Compound, Symmetry, System, experiment, Theory, Remark, Result
iron orthoniobate, Pnc2, -, -, Hartree-Fock, not the ground state, largest spin moment on one atom 4.614 μB
Ag1 Ni2 Sn1, Cmcm, -, -, PBEsol, -, volume 14.2 Å³/atom
ordered Mg0.25Hg0.75S, I-42m, -, -, WC, -, calculated smallest direct gap 0.287 eV
yttrium pyrogermanate, C2/m, "+2% (001) biaxial strain, out-of-plane dimension fixed", -, evGW0@r2SCAN, -, calculated smallest direct gap 6.569 eV
Ag1 Al1 Zr6, P4/mmm, -, -, PBEsol, -, elastic constant C33 146.0 GPa; elastic constant C44 52.62 GPa; Poisson's ratio (Hill average) 0.323; longitudinal speed of sound in a polycrystal 4.856 km/s; transverse speed of sound in a polycrystal 2.485 km/s; elastic Debye temperature 303.4 K
Cd6 S7 Zn1, R3m, -, -, PET-MAD-S 1.6 (machine-learned potential), -, energy of formation -0.84 eV/atom
HfO2, Pbcn, -, HfO2 (phase not stated): band gap = 5.6 eV, GLLB-SC, -, calculated band gap 7.90 eV
ScZn3GaO6, R3m, -, -, mBEEF, -, volume 11.7 Å³/atom
Pd3 Sc2 Ti1, Cmmm, -, -, r²SCAN, -, calculated band gap 0.00 eV
Cd2 Pb1 Pt1 Sr1, I4mm, -, -, r²SCAN, -, volume 25.8 Å³/atom
S6 V1 Zr2, P-31m, -, -, r2SCAN+D3(BJ), -, energy of formation -1.55 eV/atom
pyrite-type magnesium peroxide, -, "-4.5% (001) biaxial strain, out-of-plane dimension fixed", "MgO2 (Pa-3): optical gap = 4.41 eV (nanostructure, UV-Vis absorption)", optB88-vdW, -, calculated band gap 3.96 eV
Sr2Au3Ge, R-3m, -1.5% biaxial strain in the (0001) plane, -, HSE06, -, lowest optical phonon at the zone centre (negative if imaginary) 20.00 cm⁻¹
ordered Hf0.5Zr0.5S1.5Se0.5, Pm, uniaxial strain ε = -1% along [001], -, HSE06+D3, without LO-TO splitting, top optical phonon 328 cm-1
ordered Zr0.75Ti0.25TaSi, Amm2, -, -, r²SCAN, doubtful: the cell and its end members may not have kept one structure, energy of mixing from ZrTaSi and TiTaSi in the I4/mmm structure 13.85 meV/atom
dimanganese phosphide, P4/nmm, -, -, r²SCAN, not the ground state, net moment 1.71 μB/atom